Computed values

## Sb2Se2Te (R-3m), freestanding sheet, 2-layer-thick film
r²SCAN+D3(BJ) results
ionization energy: 5.36 eV

## ScHfCN (R3m), O at the N position (ON), doped with 25% oxygen
PBE results
density of states within about 0.4 eV of the Fermi level: 0.118 states/eV per atom

## CoNiGeSi (Pmm2), (110) surface, 9.0 Å film
PBE results
work function: 4.75 eV

## tetragonal perovskite SrHfO3, P at the O position (PO) (6-fold site), 1-in-18 replacement
SevenNet-0 (machine-learned potential) results
substitution energy: 6.78 eV

## NbVGa6 intermetallic (C2/m), neutral Ga monovacancy (v_Ga) (next to 8 Ga, 2 Nb and 2 V), simulation box of 24 atoms
PBEsol results
density of states within about 0.4 eV of the Fermi level: 0.385 states/eV per atom

## CoBr2Cl (Cmcm)
r2SCAN results
remark: doubtful: it includes the strain energy of another functional's geometry
energy of mixing from CoCl3 and CoBr3 in the P63/mcm structure: 0.330 meV/atom

## Ti2InN MAX phase, neutral N monovacancy (VN), simulation box of 32 atoms
LDA results
mean outward shift of the defect site's first shell of neighbours: 0.042 Å
largest shift of a host atom: 0.050 Å

## titanium zirconium nitride TiZrN2 (P4/mmm)
PBEsol results
lattice constant a: 3.121 Å
lattice constant c: 4.396 Å

## titanium tantalum aluminum carbide TiTaAlC (P63mc)
PBE results
volume: 14.2 Å³/atom

## Fe2CoMn2 intermetallic (I4mm), Pt at the Mn position (PtMn) (8-fold site), 1-in-10 replacement
PBEsol results
density of states within about 0.4 eV of the Fermi level: 1.206 states/eV per atom
spin polarisation near the Fermi level: 26.85 %
net spin moment of the cell: 43.49 μB
largest spin moment on one atom: 2.410 μB

## Mn2SbBi (P-6m2)
SevenNet-l3i5 (machine-learned potential) results
volume: 21.7 Å³/atom

## monoclinic Cu2GeS3 (Cc), (010) surface, 11.2 Å film
HSEsol results
calculated band gap: 1.53 eV
experimental value: bulk Cu2GeS3 (Cc): band gap = 1.65 eV (powder, 295 K, quantum-efficiency edge)

## Mo(111) (Im-3m), 8.1 Å thick film
r2SCAN results
density of states within about 0.2 eV of the Fermi level: 0.682 states/eV per atom

## Al2SbAs (P-4m2), neutral Sb antisite on the As site (SbAs), simulation box of 32 atoms
PBEsol results
mean outward shift of the defect site's first shell of neighbours: 0.152 Å
largest shift of a host atom: 0.153 Å

## Fe3Co2Ni (P4/mmm)
LDA results
remark: doubtful
density of states within about 0.4 eV of the Fermi level: 1.814 states/eV per atom
spin polarisation near the Fermi level: -35.51 %
largest spin moment on one atom: 2.596 μB

## KInTe2 (I4/mcm)
PET-MAD-S 1.6 (machine-learned potential) results
energy of formation: -0.92 eV/atom

## Cd2STe (P3m1), Mn at the Cd position (MnCd) (next to 3 S and 1 Te), +3% biaxial strain in the (0001) plane (indexed on the ordered cell), 1 in 18
r2SCAN results
remark: doubtful: it includes the strain energy of another functional's geometry
substitution energy: -0.24 eV

## BiSb3SeTe5 (Cm), neutral Te vacancy (site 3 of 5), 30-atom cell
B3LYP results
calculated widest gap near the Fermi level: 0.712 eV
calculated gap between filled and empty levels: 0.712 eV

## rock-salt LiCl(110) (Fm-3m), 8.9 Å thick film
PBE results
electron affinity: 1.60 eV

## MnFe intermetallic (P4/mmm)
SevenNet-0 (machine-learned potential) results
energy of formation: 0.03 eV/atom

## lanthanum boride LaB12 (Fm-3m), (001)-oriented surface, 11.4 Å thick film
PBE results
surface energy: 3.20 J/m2

## InAlO3 (P63/mmc), N substituting for O (4-fold site), 1 in 18
PBEsol results
net spin moment of the cell: 1 μB
largest spin moment on one atom: 0.384 μB

## NbWS3Se (Pmm2)
PET-OMat-S (machine-learned potential) results
remark: doubtful: it includes the strain energy of another functional's geometry
energy of formation: -0.86 eV/atom

## SnSi5 (Imm2)
HSE06@PBE results
calculated band gap: 0.86 eV

## ζ′-Au5Sn, neutral Sn antisite on the Au site (SnAu) (next to 9 Au and 3 Sn), simulation box of 24 atoms
PBEsol results
remark: doubtful
density of states within about 0.4 eV of the Fermi level: 0.288 states/eV per atom

## 2H-SnS2 (P-3m1), sheet, 2 layers
PBE+D3(BJ) results
ionization energy: 6.72 eV
experimental value: SnS2 (P-3m1): ionisation energy = 6.44 eV (single crystal, 300 K, slight surface contamination, possible band bending, XPS)

## GeSiO4 (I41md), (110) surface, 8.6 Å film
HSE06@PBE results
calculated band gap: 4.79 eV

## tetragonal TlInSe2 (I4/mcm), Zn at the In position (ZnIn), 1-in-8 replacement
r2SCAN results
substitution energy: 0.98 eV

## hafnium titanium nitride HfTiN2 (Pmmn), neutral Ti monovacancy (VTi), simulation box of 32 atoms
PBE results
density of states within about 0.4 eV of the Fermi level: 0.351 states/eV per atom

## ilmenite-type LiTaO3(0001), 19.3 Å thick film
PBEsol results
ionization energy: 6.76 eV

## Ti2HfCN2 (P3m1), neutral Hf monovacancy (VHf), 24-atom supercell, referenced to the pure elements
PET-OMat-S (machine-learned potential) results
defect formation energy: 4.93 eV

## GeSb2Te4 (R-3m), Mg at the Sb position (MgSb), 1-in-8 replacement
PBE results
remark: doubtful: it includes the strain energy of another functional's geometry
substitution energy: -0.90 eV